{"compound": "wurtzite CdS", "space_group": "P63mc", "method": "DFT-PBEsol", "mean atomic volume [Å³/atom]": 24.7, "observed": "volume 25.12 Å³/atom (diffraction)"}
{"compound": "AlIn3PSb3", "space_group": "Pmm2", "method": "PET-OMAD-S (machine-learned potential)", "formation energy per atom [eV/atom]": -0.09}
{"compound": "W3V", "space_group": "Cmmm", "system": "biaxially strained by +2.4% in the (010) plane", "method": "DFT-PBEsol", "remark": "without LO-TO splitting", "top zone-centre optical mode [cm⁻¹]": 251}
{"compound": "NbTaLi2O6", "space_group": "R-3", "system": "P = 7.5 GPa", "method": "PET-OMat-S (machine-learned potential)", "mean atomic volume [Å³/atom]": 10.4}